Calculated properties

HSE06 run on tetragonal Al5Ir4Mo in No. 123 finished: calculated E_gap = 0.00 eV
r2SCAN run on hexagonal BiBeLi in No. 186 finished: calculated E_g^dir = 1.112 eV
PET-OMAD-S (machine-learned potential) run on tetragonal AlNb2Ta in No. 123 finished: enthalpy of formation = -0.13 eV atom⁻¹
HSE06+D3 run on rhombohedral Bi2BaO4 in No. 166 finished: calculated E_gap = 3.29 eV
PBEsol+DMFT run on cubic PtV3N in No. 221 finished: largest lasting magnetic moment of any d shell in the paramagnetic regime = 0.345 μ_B, maximum equal-time d-shell moment = 1.877 μ_B, quasiparticle mass renormalization = 1.478
TM run on Au2ZnGeSe4 in I-42m (remark: doubtful: it includes the strain energy of another functional's geometry) finished: enthalpy of formation = -0.06 eV atom⁻¹
r2SCAN run on orthorhombic HfSr2O4 in No. 55, +3% equibiaxial strain in (001) finished: calculated E_g^dir = 3.954 eV
HSE06 run on tetragonal InCuHf2 in No. 123 finished: enthalpy of formation = -0.12 eV atom⁻¹
vdW-DF2 run on CuIn2AsTe2 in I-4m2 finished: Hill-averaged shear modulus G_H = 16.22 GPa, Young's modulus (Voigt–Reuss–Hill average) = 41.93 GPa, C11 = 57.66 GPa, C12 = 16.71 GPa, C13 = 26.66 GPa, C33 = 48.07 GPa
HSE06 run on tetragonal CuO in No. 131, uniaxial strain ∥ [100]: -1.6% (remark: without LO-TO splitting) finished: highest phonon wavenumber at q = 0 (without LO–TO splitting) = 520 cm-1; vs observed: unstrained CuO (monoclinic (tenorite), C2/c): highest zone-centre phonon 625 cm⁻¹ (powder, 300 K, Raman spectroscopy)
LDA run on monoclinic ordered In0.5Al0.25Ga0.25S0.5Te0.25Se0.25 in No. 6 finished: volume = 23.5 Å³ per atom
HSE06 run on Ti2Zn in P63/mmc (remark: doubtful: a missing or small moment may come from starting with too little spin, or none) finished: DOS near E_F (about ±0.2 eV) = 1.120 states/eV per atom, Hill-averaged shear modulus G_H = 47.81 GPa, Young's modulus (Voigt–Reuss–Hill average) = 126.7 GPa, C11 = 184.1 GPa, C12 = 132.9 GPa, C13 = 55.40 GPa
PBEsol run on trigonal ordered Ga0.25Al0.75P0.75Sb0.25 in No. 156 finished: enthalpy of formation = -0.35 eV atom⁻¹
SevenNet-l3i5 (machine-learned potential) run on chalcopyrite MgSiSb2 finished: highest zone-center phonon frequency of the computed cell = 297.8 cm-1
LDA run on HfPt2O6 in P-31m (remark: doubtful) finished: hole eff. mass (directional harmonic avg.) = 2.193 m₀
SOGGA11 run on cubic Zr3ScN in No. 221 finished: volume = 19.0 Å³ per atom